Simulation summary

BAl2N3 (Cc), +2% biaxial strain in the (100) plane, other dimensions held
functional: HSE
theoretical bandgap energy: 4.14 eV

Nb₄VC₂N₃ (P6̄m2, no. 187)
functional: HSE
theoretical bandgap energy: 0.00 eV

WZ AlAs
functional: TASK
theoretical bandgap energy: 2.91 eV
experiment: AlAs (F-43m): band gap = 2.16 eV (approximate)

NaCrTiS4 (Cm), at 10 GPa
functional: HSE
theoretical bandgap energy: 0.89 eV

Mg₃AsBr₃ (Pm, no. 6)
functional: HSE
theoretical bandgap energy: 2.42 eV

Ag2AuTlTiTe4 (P-42m)
functional: HSE12
theoretical bandgap energy: 1.85 eV

Au₂Ag₈InSb (C2/m, no. 12), 10 GPa
functional: HSE
theoretical bandgap energy: 0.00 eV

Sb₂S₂Se (R3̄m, no. 166)
functional: HSE06+D3
theoretical bandgap energy: 0.99 eV
experiment: Sb2S2Se (alloy, Pnma): band gap = 1.42 eV (film, optical transmission)

Sr3Sc2O5S (P4/mmm), +2.25% biaxial strain in the (001) plane
functional: r2SCAN+D3(BJ)
theoretical bandgap energy: 3.98 eV

Sr₅TeSe₄ (I4/mmm, no. 139), 1 GPa
functional: r²SCAN
theoretical bandgap energy: 2.32 eV

Sn₂PtS₆ (C2/m, no. 12)
functional: revPBE0+SOC
theoretical bandgap energy: 2.32 eV

4H-SnS₂, +5.4% [0001]/[11̄00] shear strain
functional: B3LYP
theoretical bandgap energy: 2.67 eV
experiment: unstrained SnS2 (4-layer polytype, P63mc): band gap = 2.22 eV (optical absorption)

WCo (Pmma, no. 51)
functional: HSEsol+SOC
theoretical bandgap energy: 0.00 eV

Hf₂TiCN₂ (Imm2, no. 44)
functional: GGA-PBEsol
theoretical bandgap energy: 0.00 eV

MgSbO2F (P21/m)
functional: r2SCAN+rVV10+SOC
theoretical bandgap energy: 3.72 eV

β-NaS, +3% equibiaxial strain in (0001)
functional: GW (G0W0 from PBE)
theoretical bandgap energy: 3.09 eV